Calculations on strontia (R3m) with r2SCANh yield a volume of 18.2 Å3/atom. Experiment gives SrO (Fm-3m) a volume of 17.19 Å³/atom (298 K, diffraction).

With r2SCAN+rVV10, we obtain for Bi5SnMn2La (R3m) a volume of 29.4 Å3/atom.

Calculations on MnP-type iridium monosilicide (Pnma) with revTPSS yield a volume of 13.8 Å3/atom. As measured, it has a volume of 13.99 Å³/atom (diffraction).

With r2SCAN+U+rVV10, we obtain for TiNi2BiO6 (R-3) a volume of 11.7 Å3/atom.

Calculations on Mg8Bi2Te5 (C2) with r2SCAN+rVV10 yield a volume of 32.8 Å3/atom.

Calculations on Sn2CoO6 (P1) with r2SCAN+U+rVV10 yield a volume of 12.0 Å3/atom.

Calculations on GaCoBaN2 (I4/mmm) with DFT-r2SCAN yield a volume of 17.3 Å3/atom.

With r2SCAN+rVV10, we obtain for Nb3As4 (Cm) a volume of 17.7 Å3/atom.

Calculations on ZrSi3 (Pmma) with DFT-r2SCAN yield a volume of 17.6 Å3/atom.

With DFT-r2SCAN, we obtain for TaV4N5 (P-6m2) a volume of 9.0 Å3/atom.

Calculations on FeTi5Sb2 (I4/mcm) with DFT-r2SCAN yield a volume of 17.4 Å3/atom. As measured, it has a volume of 17.76 Å³/atom (diffraction).

With DFT-r2SCAN, we obtain for RuAuLaO4 (P2/c) a volume of 16.2 Å3/atom.

With DFT-r2SCAN, we obtain for MoCoPt2 (C2/m) a volume of 14.1 Å3/atom.

Calculations on GaHfN (Pma2) (no spin) with DFT-r2SCAN yield a volume of 14.5 Å3/atom.

With DFT-r2SCAN, we obtain for Zn3WO5 (Pmc21) a volume of 11.2 Å3/atom.

Calculations on Ba2Mn2Zn2As2Te3 (I-4m2) with r2SCAN+rVV10 yield a volume of 27.3 Å3/atom.

Calculations on Ge2SiP4 (I-4) with r2SCAN+rVV10 yield a volume of 19.8 Å3/atom.

With DFT-r2SCAN, we obtain for ordered Ge0.625Si0.375O2 (P3121) a volume of 13.2 Å3/atom.

Calculations on RuSnNi2O6 (Pmn21) with r2SCAN+U+rVV10 yield a volume of 10.4 Å3/atom.

With r2SCAN+U, we obtain for CaMnO4Se (P1) a volume of 13.9 Å3/atom.

Calculations on PtY2O5 (Pbcn) with DFT-r2SCAN yield a volume of 12.7 Å3/atom.

Calculations on SrCu2F6 (C2/c) with r2SCAN+rVV10 yield a volume of 13.0 Å3/atom.

With DFT-r2SCAN, we obtain for Fe8TaTi7 (Pm-3m) a volume of 13.0 Å3/atom.

Calculations on MoNbZrS5 (P1) with r2SCAN+rVV10 yield a volume of 18.8 Å3/atom.

Calculations on Cu2SiO4 (I-42d) with r2SCAN+U yield a volume of 11.2 Å3/atom.

Calculations on Pb2FeSb (C2/m) with r2SCAN+rVV10 yield a volume of 27.1 Å3/atom.

Calculations on InAsSe3 (R-3) with r2SCAN+rVV10 yield a volume of 26.1 Å3/atom.

With DFT-r2SCAN, we obtain for GaV5Sb2 (I4/mcm) a volume of 16.3 Å3/atom.

With r2SCAN+rVV10, we obtain for Zn3Sb2P4 (R-3m) a volume of 23.2 Å3/atom.

Calculations on WNbO4 (I41md) with r2SCAN+U yield a volume of 12.0 Å3/atom.

With r2SCAN+rVV10, we obtain for SiTeSe (P21/c) a volume of 30.4 Å3/atom.

With DFT-r2SCAN, we obtain for Al4CuRh3 (P4/mmm) a volume of 13.1 Å3/atom.